Calculated properties

At the PBE level, tetragonal Mn2As (P4/nmm) shows a unit-cell parameter a of 3.613 angstrom, a unit-cell parameter c of 6.320 angstrom, a D_calc of 7.438 g/cm^3, an average nearest-neighbor distance of 2.441 angstrom and a minimum interatomic distance of 2.435 angstrom. In experiments on it, a = 3.76, c = 6.27 Å (Cu2Sb type).
According to PBEsol, Mg2CdO3 (I4/mmm) has a unit-cell parameter a of 3.139 angstrom, a unit-cell parameter c of 13.20 angstrom, a D_calc of 5.338 g/cm^3, an average nearest-neighbor distance of 2.113 angstrom and a minimum interatomic distance of 2.060 angstrom.
According to PBE, CoMnPb (No. 194) has a unit-cell parameter a of 4.488 angstrom, a unit-cell parameter c of 5.573 angstrom, a D_calc of 10.97 g/cm^3, an average nearest-neighbor distance of 2.656 angstrom and a minimum interatomic distance of 2.591 angstrom.
At the r2SCAN level, Y substituting for La (site 2 of 2) in cubic La2O3 (Ia-3) (1 in 16) shows a unit-cell parameter a of 11.32 angstrom, a ⟨d⟩ from the doped site to its 6 NNs of 2.325 angstrom and a relative change in volume per atom of -1.205 %.
According to LDA, PtSn4 (Ccce) has a unit-cell parameter a of 6.377 angstrom, a unit-cell edge length b of 11.29 angstrom, a unit-cell parameter c of 6.371 angstrom, a D_calc of 9.703 g/cm^3, an average nearest-neighbor distance of 2.772 angstrom and a minimum interatomic distance of 2.772 angstrom. Experimentally, it has a = 6.426, b = 11.381, c = 6.397 Å (diffraction, on the paper's own axes).
At the PBE level, Al₆MoTi (No. 12) shows a unit-cell parameter a of 9.307 angstrom, a unit-cell edge length b of 3.802 angstrom, a unit-cell parameter c of 7.670 angstrom, a D_calc of 4.103 g/cm^3, an average nearest-neighbor distance of 2.697 angstrom and a ∠(a, c) of the conventional cell of 114.2 deg.
At the r2SCAN level, Pb₂Rh (No. 140) shows a unit-cell parameter a of 6.730 angstrom, a unit-cell parameter c of 5.897 angstrom, a D_calc of 12.87 g/cm^3, an average nearest-neighbor distance of 2.912 angstrom and a minimum interatomic distance of 2.912 angstrom. In experiments on Pb2Rh (I4/mcm), a = 6.664, c = 5.865 Å (C16 type).
At the r2SCAN level, Si_{I} (site 1 of 2) in I₂O₆Zn (No. 4) (12.5% Si substitution) shows a unit-cell parameter a of 5.301 angstrom, a unit-cell edge length b of 5.133 angstrom, a unit-cell parameter c of 9.425 angstrom, a ⟨d⟩ from the doped site to its 3 NNs of 1.617 angstrom and a relative change in volume per atom of -3.450 %.
At the PBE level, Ga substituting for Si (next to 5 Si and 5 W) in TaW3Si8 (Fmmm) (1 in 16) shows a unit-cell parameter a of 6.486 angstrom, a unit-cell edge length b of 6.498 angstrom, a unit-cell parameter c of 15.99 angstrom, a ⟨d⟩ from the doped site to its 10 NNs of 2.674 angstrom and a relative change in volume per atom of 0.830 %.
According to PBEsol, Ni_{Co} in Co₂Ta (No. 227) (1 out of 16) has a unit-cell parameter a of 6.640 angstrom, a ⟨d⟩ from the doped site to its 6 NNs of 2.354 angstrom and a relative change in volume per atom of 0.089 %.
At the PBEsol level, ClIn₂PPd₃ (No. 160) shows a unit-cell parameter a of 5.705 angstrom and a unit-cell parameter c of 13.81 angstrom.
At the r2SCAN level, Zn substituting for Al (site 2 of 2) in InAl2N3 (Cmc21) (1 in 8) shows a unit-cell parameter a of 3.233 angstrom, a unit-cell edge length b of 17.29 angstrom, a unit-cell parameter c of 5.175 angstrom, a ⟨d⟩ from the doped site to its 4 NNs of 2.018 angstrom and a relative change in volume per atom of 1.259 %.
At the r2SCAN level, GaSe₂Tl (No. 140) shows a unit-cell parameter a of 8.133 angstrom, a unit-cell parameter c of 6.458 angstrom, a D_calc of 6.718 g/cm^3, an average nearest-neighbor distance of 2.637 angstrom and a mean nearest-neighbour (NN) distance of gallium for a coordination number of 4 of 2.440 angstrom. In the lab, it shows a = 8.053, c = 6.417 Å and a density of 6.72 g/cm³ (TlSe type, high-pressure form II, directly measured density).
At the PBE level, AlGaIn₂O₆ (No. 146) shows a unit-cell parameter a of 5.257 angstrom and a unit-cell parameter c of 13.78 angstrom.
At the PBE+D3(BJ) level, VBrCl (Cm) shows a unit-cell parameter a of 6.046 angstrom, a unit-cell edge length b of 3.676 angstrom and a unit-cell parameter c of 6.009 angstrom.
At the PBEsol level, Al substituting for Si in TaSiAs (P4/nmm) (1 in 8) shows a unit-cell parameter a of 3.488 angstrom, a unit-cell parameter c of 7.871 angstrom, a ⟨d⟩ from the doped site to its 8 NNs of 2.583 angstrom and a relative change in volume per atom of 0.717 %.